DFT results

gamma-ZrH, at 3 GPa
functional: PET-OMat-S (machine-learned potential)
remark: without LO-TO splitting
top zone-centre optical mode: 1337 cm⁻¹

K2PdC2 [P-3m1], on the lattice of Rb2PdC2
functional: GGA-PBEsol
remark: without LO-TO splitting
top zone-centre optical mode: 1808 cm⁻¹
experiment: unstrained K2PdC2 (P-3m1): highest zone-centre phonon 1850 cm⁻¹ (powder, Raman)

MgI2, freestanding sheet
functional: PW91
remark: without LO-TO splitting
top zone-centre optical mode: 279 cm⁻¹

CsCdSb [P4/nmm]
functional: vdW-DF-cx
remark: without LO-TO splitting
top zone-centre optical mode: 145 cm⁻¹